{"compound": "Er2Mg11Si", "space_group": "P4/nmm", "method": "r2SCAN meta-GGA", "crystal density [g/cm³]": 3.27, "energy relative to the most stable decomposition products [meV per atom]": 75, "density of states at the Fermi energy [per eV per atom]": 0.46}
{"compound": "Fe7N2", "space_group": "C2221", "method": "r2SCAN meta-GGA", "average volume per atom [Å^3/atom]": 10.6}
{"compound": "GdS24Sc22Te12Ti", "space_group": "Pm", "method": "r2SCAN+rVV10", "shear modulus [GPa]": 33, "Young's modulus E [GPa]": 83}
{"compound": "monoclinic GaTe", "space_group": "C2/m", "method": "r2SCAN+D4", "average volume per atom [Å^3/atom]": 30.7, "measured": "volume 29.94 Å³/atom (diffraction)"}
{"compound": "HoOsRe3Sc", "space_group": "P6_3mc", "system": "(21-30) surface plane", "method": "r2SCAN meta-GGA", "E_vac − EF [eV]": 3.72}
{"compound": "Ge2O10TiV2", "space_group": "P4_2/mnm", "method": "r2SCAN+U", "crystal density [g/cm³]": 5.17, "energy relative to the most stable decomposition products [meV per atom]": 10}
{"compound": "spinel O4V3", "method": "r2SCAN meta-GGA", "bulk modulus B [GPa]": 201}
{"compound": "CdP2Si", "space_group": "Pca2_1", "method": "r2SCAN meta-GGA", "average volume per atom [Å^3/atom]": 21.2}
{"compound": "GeMg35Mn4O40", "space_group": "Cm", "method": "r2SCAN+U", "crystal density [g/cm³]": 3.86, "energy relative to the most stable decomposition products [meV per atom]": 39}
{"compound": "Al3ZnZr12", "space_group": "Im-3m", "method": "r2SCAN meta-GGA", "total magnetic moment per atom [Bohr magnetons per atom]": 0.00}
{"compound": "BiRh2Sb", "space_group": "Pmn2_1", "method": "r2SCAN+rVV10", "bulk modulus B [GPa]": 139}
{"compound": "In2Se5", "space_group": "C2", "method": "rev-vdW-DF2", "average volume per atom [Å^3/atom]": 28.4}
{"compound": "Al2Ho5Ir2Tm3", "space_group": "F-43m", "method": "r2SCAN meta-GGA", "average volume per atom [Å^3/atom]": 24.7}
{"compound": "BIr28Zn28", "space_group": "C2/m", "method": "r2SCAN meta-GGA", "theoretical bandgap [eV]": 0.00}
{"compound": "Gd2LuO10Si2Y", "space_group": "P-1", "system": "site: Gd1", "method": "r2SCAN+U ΔSCF, scaled to measurement", "lowest Ce³⁺ 4f–5d absorption energy [eV]": 3.46, "Ce³⁺ 5d–4f emission energy [eV]": 2.77}
{"compound": "In15IrO64SbV15", "space_group": "P1", "method": "r2SCAN meta-GGA", "formation energy from the elements [eV atom⁻¹]": -2.16}